Formula; Space group; Functional; Result; observed
LiCl; Pnma; r2SCAN; volume 21.4 Å³/atom; LiCl (Fm-3m): volume = 17.00 Å³/atom (diffraction)
NaSH; Imm2; r2SCAN+rVV10; energy of formation -0.80 eV/atom; NaSH (R-3m): formation enthalpy = -56.5 kcal/mol (298 K)
TaNi2TeSe; Pnma; r2SCAN+rVV10; "density 9.08 g/cm³; energy above competing phases -7 meV/atom; cohesive energy 5.18 eV/atom; states at Fermi level 0.52 per eV per atom"; -
ZnAl2Te4; I-4; r2SCAN; volume 31.1 Å³/atom; -
TlCu2Se2 (thallium copper selenide); I4/mmm; PBEsol; "logarithmic mean energy of the phonons that couple 9.3 meV; product of λ and the phonons' mean square energy 52 meV²"; -
PdP4S5; P42/mnm; derived from perturbation theory for the dielectric response (r2SCAN); "largest principal refractive index 2.68; mean Born charge of Pd -2.79 e"; -
GaMoO4 (gallium molybdenum oxide); C2/m; r2SCAN+D4; static permittivity 41.9; -
Mg2AsN3; Cmc21; r2SCAN; mean electron mass 0.30 m_e; -